DFT results

Calculations on Si3Ge5 [P-43m] with DFT-HSE06 yield a calculated energy gap of 1.1 eV.
Calculations on a (101̄0)-cut slab of GaN (≈11 Å thick, Ga → Sc substitution at the outermost Ga sites) with vdW-DF-cx yield a calculated energy gap of 1.5 eV.
With DFT-PBEsol, we obtain for a substitutional N impurity at the O site (site 4 of 4) in monoclinic ordered Ba₀.₅Sr₀.₅TiO₃ [#6] (substituted fraction x = 1/18) (remark: doubtful) a total spin moment per cell of 1 Bohr magnetons.
With DFT-r2SCAN, we obtain for zincblende ZnSe(110) surface (t_film = 11.8 Å) (remark: doubtful: it includes the strain energy of another functional's geometry) a surface energy σ of 0.4 J/m^2. Measurements on it find a surface energy of 0.6 J/m² ((110) face, fracture energy, fracture experiments).
With DFT-PBE, we obtain for trigonal ScYAlN₃(112̄0) surface [#156] (t_film = 6.3 Å) an E_vac − E_VBM of 3.3 eV.
With DFT-PBEsol, we obtain for the (0001) surface of hexagonal Gd2O3 [P-3m1] (5.8 Å film) a surface energy σ of 0.9 J/m^2.
Calculations on zincblende GaAs(110) surface (t_film = 10.0 Å) with DFT-HSE06 yield a calculated energy gap of 1.4 eV. In experiments on bulk GaAs (zincblende, F-43m), the band gap is 1.42 eV (298 K).
Calculations on rutile SnO₂ with DFT-r2SCAN yield a cell volume per atom of 12 A^3/atom. Measurements on it find a volume of 11.91 Å³/atom (diffraction).
Calculations on ZrBr2Cl2 [P2] with PBE+D3(BJ) yield a formation energy per atom of -1.8 eV/atom.
With PBE+D3(BJ), we obtain for the (010) surface of SnGeO4 [Cmmm] (9.8 Å film) a calculated energy gap of 0.8 eV.
Calculations on monoclinic Y₂Sc₂AlN₅ [#8] with DFT-PBEsol yield a formation energy per atom of -1.7 eV/atom.
With DFT-PBE, we obtain for orthorhombic TiO₂(001) surface [#62] (t_film = 13.6 Å) an E_vac − E_VBM of 6.6 eV. In experiments on TiO2 (P42/mnm), the ionisation energy is 7.36 eV (single crystal, (001) face, photoelectron spectroscopy).
Calculations on the (010) surface of thenardite (Na2SO4) [Fddd] (11.9 Å film) with WC yield an E_vac − E_VBM of 6.2 eV.
With DFT-PBE, we obtain for a neutral Cu vacancy in 2H-CuGaO2 [P63/mmc] (under -1% of biaxial strain in the (0001) plane, 32-atom cell) a mean radial displacement of the defect's first coordination shell (positive outward) of 0.051 Å and a maximum change in position of a host atom of 0.051 Å.
Calculations on tetragonal CaPd₂Si₂(100) surface [#139] (t_film = 6.2 Å) with DFT (LDA) (remark: doubtful) yield a density of states within about 0.2 eV of the Fermi energy of 0.591 states/eV per atom.
Calculations on wurtzite ZnTe [#186] with DFT-PBEsol yield an a-axis lattice constant of 4.279 Å, a c of 7.043 Å, a crystal density of 5.739 g/cm3, an average nearest-neighbor distance of 2.626 Å and a minimum distance between any two atoms of 2.626 Å. In the lab, it shows a = 4.31, c = 7.09 Å (hexagonal high-temperature form, high-temperature form, above 430 C). In the lab, ZnTe (zincblende, F-43m) shows a density of 5.7 g/cm³.
Calculations on tetragonal PaC₂ [#139] with r2SCAN+SOC yield a calculated energy gap of 0.0 eV.
Calculations on a neutral O interstitial defect in rhombohedral Ta₂BP [#166] (28-atom supercell) with DFT-r2SCAN yield a density of states within about 0.4 eV of the Fermi energy of 0.329 states/eV per atom.
Calculations on monoclinic ordered Ge₁.₅Si₁.₅N₄ [#5] with HSE06@PBE yield a calculated width of the largest electronic gap close to E_F of 4.226 eV and a calculated electronic gap between occupied and empty levels of 4.226 eV.
With DFT-PBE, we obtain for TiPtSi2 [Pm] a density of states within about 0.4 eV of the Fermi energy of 0.579 states/eV per atom.
With rev-vdW-DF2, we obtain for orthorhombic Ti₂CTeSe [#63] a crystal density of 4.916 g/cm3, an average nearest-neighbor distance of 2.337 Å, an a-axis lattice constant of 5.817 Å, a lattice constant b of 12.50 Å, a c of 5.839 Å and an average bond length from Te to its 4 closest atoms of 2.857 Å.
Calculations on Sn2Si6C7Ge [P3m1] with DFT-PBE yield an a-axis lattice constant of 3.287 Å and a c of 22.26 Å.
Calculations on a neutral Se vacancy in 1T-PtSe2 [P-3m1] (under +1.6% of biaxial strain in the (0001) plane, 27-atom cell) with PBE+D3(BJ) yield a mean radial displacement of the defect's first coordination shell (positive outward) of 0.036 Å and a maximum change in position of a host atom of 0.125 Å.
Calculations on rhombohedral ZrWTi₂C₄(112̄0) surface [#166] (t_film = 6.2 Å) with DFT-PBEsol yield a work function of 3.7 eV.
With DFT-r2SCAN, we obtain for Al3In2P3Sb2 [Cm] a crystal density of 4.147 g/cm3, an average nearest-neighbor distance of 2.475 Å, an a-axis lattice constant of 13.88 Å, a lattice constant b of 4.187 Å, a c of 10.23 Å and a ∠(a, c) of the conventional cell of 119.4 °.
With DFT-PBE, we obtain for a nanosheet of ordered AsSbSe₁.₅Te₁.₅ (remark: doubtful) an E_vac − E_VBM of 4.9 eV.
Calculations on a (010) film of Fe2Co (about 8 Å thick ({110} on the underlying cubic axes)) with DFT (LDA) yield a density of states within about 0.2 eV of the Fermi energy of 1.130 states/eV per atom, a spin polarisation of the electronic states near the Fermi level of -36.62 % and a maximum site-projected spin moment of 2.558 Bohr magnetons.
With BLYP, we obtain for rhombohedral BiSb₃Sn₄O₁₄ [#166] (remark: doubtful: it includes the strain energy of another functional's geometry) an energy relative to the composition-weighted average of Bi₂Sn₂O₇ and Sb₂Sn₂O₇ in their Fd3̄m forms of -0.645 meV atom⁻¹.
With DFT-PBEsol, we obtain for orthorhombic ordered Hf₀.₂₅Zr₀.₇₅O₂ [#21] a crystal density of 5.691 g/cm3, an average nearest-neighbor distance of 2.059 Å, an a-axis lattice constant of 5.648 Å, a lattice constant b of 10.61 Å, a c of 5.648 Å and an average bond length from Zr to its 6 closest atoms of 2.092 Å.
With DFT-HSE06, we obtain for the (10-10) surface of Sc5AlN6 [P31m] (5.4 Å film) a calculated energy gap of 1.8 eV.
Calculations on a substitutional I impurity at the S site (site 3 of 5) in trigonal ordered CdS₀.₆₂₅Se₀.₃₇₅ [#156] (substituted fraction x = 1/15) with SevenNet-0+D3(BJ) (machine-learned potential) yield a substitution energy of 0.0 eV.
With DFT-PBE, we obtain for rhombohedral ordered CdS₀.₂Se₀.₄Te₀.₄(112̄0) surface [#160] (t_film = 6.7 Å) an E_vac − E_VBM of 5.5 eV.